DFT results

In5P4Sb [I-4] by GFN1-xTB (tight binding) -> V/N 28 Å³ per atom
La2O2Te [I4/mmm] by DFT (PBEsol) -> V/N 22 Å³ per atom; vs observed: volume = 22.26 Å³/atom (diffraction)
trigonal Cd3Mg3Se5Te [No. 156], -0.8% [0001] uniaxial strain by vdW-DF2 -> V/N 31 Å³ per atom
wurtzite GaN by PET-MAD-S 1.6 (machine-learned potential) -> V/N 11 Å³ per atom; vs observed: volume = 11.52 Å³/atom (diffraction)
HAlSe2 [Cm] by PET-OMAD-S (machine-learned potential) -> V/N 19 Å³ per atom
monoclinic CaCu2SSe3Sn [No. 8] by HSE03 -> V/N 25 Å³ per atom
Rb2CaCl2I2 [I4/mmm], at 3 GPa by MACE-MPA-0 (machine-learned potential) -> V/N 34 Å³ per atom
orthorhombic AuCo2Fe2Ti [No. 44], (001)-plane biaxial strain: +1% by DFT (r2SCAN) (remark: doubtful) -> V/N 13 Å³ per atom
cubic AgLiSe [No. 216] by hybrid DFT (HSE06) -> V/N 20 Å³ per atom
stannite Cu2HgSnSe4 [I-42m], +1.5% uniaxial strain along [110] by DFT (r2SCAN) -> V/N 25 Å³ per atom; vs observed: unstrained Cu2HgSnSe4 (I-42m): volume = 24.25 Å³/atom (diffraction)
rhombohedral Al2BaBi2O7 [No. 155], (0001)-plane biaxial strain: +0.75% by hybrid DFT (HSE06) -> V/N 18 Å³ per atom
trigonal Hf2N3Na [No. 164], (0001)-plane biaxial strain: -0.5% by vdW-DF3-opt2 -> V/N 12 Å³ per atom